First-principles data

- SrGaBS4 (P4/nbm): HSE06 computed minimum vertical band gap 3.659 eV, G_VRH 21.78 GPa, Young's modulus (Voigt–Reuss–Hill average) 55.26 GPa, elastic stiffness c11 59.06 GPa, elastic stiffness c12 24.59 GPa, elastic stiffness c13 18.38 GPa
- barium scandium tantalum oxide (Ba2ScTaO6) (C2/m): HSE06 computed minimum vertical band gap 4.673 eV [measured: Ba2ScTaO6 (Fm-3m): band gap 4.66 eV (powder, diffuse reflectance)]
- GaAl2P2As (Imm2): r2SCAN computed minimum vertical band gap 1.974 eV
- Li2TlAlSe4 (I-4), -3% biaxial strain in the (001) plane: DD-PBE0 computed minimum vertical band gap 2.431 eV
- CsRbGe2F6 (Pm), using the CsKGe2F6 cell parameters: LDA computed minimum vertical band gap 3.046 eV
- Rh2O3(II)-type Ga2O3, biaxially strained by +2% in the (100) plane: DD-r²SCANH computed minimum vertical band gap 5.132 eV [measured: unstrained Ga2O3 (β, C2/m): smallest direct gap 4.9 eV (ARPES)]
- Y4GaAs5 (Imm2): HISS+SOC computed minimum vertical band gap 2.247 eV, direction-averaged hole mass mh (harmonic mean) 0.967 m_e
- HfSiC2 (P63mc), at a pressure of 5 GPa: DD-r²SCANH computed minimum vertical band gap 1.797 eV
- Al2SiO5 (Cmcm), on the lattice of Al2TiO5: PBEsol+U computed minimum vertical band gap 4.535 eV [measured: unstrained Al2SiO5 (Pnma): band gap 9.1 eV (single crystal, XPS valence edge plus core-level electron energy loss onset)]
- Ag2Ga2STe3 (C2), at a pressure of 1.5 GPa: mTASK computed minimum vertical band gap 1.516 eV
- Li2TlPO4 (I-42m), -1% uniaxial deformation along [100]: HSE06 computed minimum vertical band gap 4.518 eV, E_strain 0.094 meV atom⁻¹, uniaxial stress (tension positive) -0.252 GPa
- silver copper aluminum telluride (AgCuAl2Te4) (I-4), biaxially strained by +1% in the (100) plane: HSE06 computed minimum vertical band gap 2.024 eV
- copper aluminum gallium sulfide (Cu2AlGaS4) (I-4): HSE06 computed minimum vertical band gap 2.606 eV
- Ta2O5 (Cmmm), +3% shear strain between [001] and [100]: HSE06 computed minimum vertical band gap 4.262 eV [measured: unstrained Ta2O5 (Amm2): band gap 4.0 eV (powder, diffuse reflectance)]
- ordered Hg0.6Cd0.4Se (R3m), using the Hg3Zn2Se5 cell parameters: r²SCANh computed minimum vertical band gap 0.429 eV
- sodium strontium phosphide (NaSrP) (R-3m): PBE0-1/3 computed minimum vertical band gap 2.662 eV
- Bi2PbSnO6 (R-3): evGW@r²SCAN computed minimum vertical band gap 2.884 eV
- wurtzite BeO, [0001], [1-100] shear strain component = +5.4%: HSE06 computed minimum vertical band gap 9.361 eV [measured: unstrained BeO (wurtzite, P63mc): band gap 10.6 eV]
- ordered Rb0.5K1.5S (P-4m2), using the CsK3S2 cell parameters: HSE06 computed minimum vertical band gap 3.061 eV
- RbLaSnBr6 (P312), +1% biaxial strain in the (11-20) plane: MS0 computed minimum vertical band gap 3.554 eV
- lithium lead sulfide (Li2PbS3) (Imm2): HSE06 computed minimum vertical band gap 1.976 eV
- monoclinic Cu2GeS3, biaxially strained by +0.75% in the (001) plane: HSE06 computed minimum vertical band gap 1.327 eV, E_strain 1.021 meV atom⁻¹, mean in-plane stress σ∥ (positive = tensile) 1.153 GPa [measured: unstrained Cu2GeS3 (Cc): band gap 1.59 eV (exciton photoluminescence)]
- LuTaN2O (Pmc21): HISS+SOC computed minimum vertical band gap 3.645 eV
- ordered In1.5Al0.5S3 (R3): HSE06 computed minimum vertical band gap 2.140 eV, direction-averaged hole mass mh (harmonic mean) 0.658 m_e
- cesium rubidium gold bromide (CsRbAuBr) (F-43m), using the CsRbAuI cell parameters: HSE06 computed minimum vertical band gap 3.820 eV
- InHOSe (P21/m), on the lattice of LuHOSe: CAM-B3LYP computed minimum vertical band gap 3.038 eV
- calcium tungsten oxide (CaWO4) (I41/a): RS-DDH computed minimum vertical band gap 6.689 eV
- scandium indium nitride (ScIn2N3) (Immm): mTASK computed minimum vertical band gap 2.188 eV
- cadmium mercury zinc selenide (CdHgZn2Se4) (R3m): HSE06 computed minimum vertical band gap 1.008 eV
- barium tantalum niobium oxide (BaTaNbO6) (Cm): RS-DDH computed minimum vertical band gap 6.163 eV
- Cs2TeS2 (Cmc21): r2SCAN computed minimum vertical band gap 1.520 eV
- Sr2AuO2Br (R-3m): r²SCAN50 computed minimum vertical band gap 6.771 eV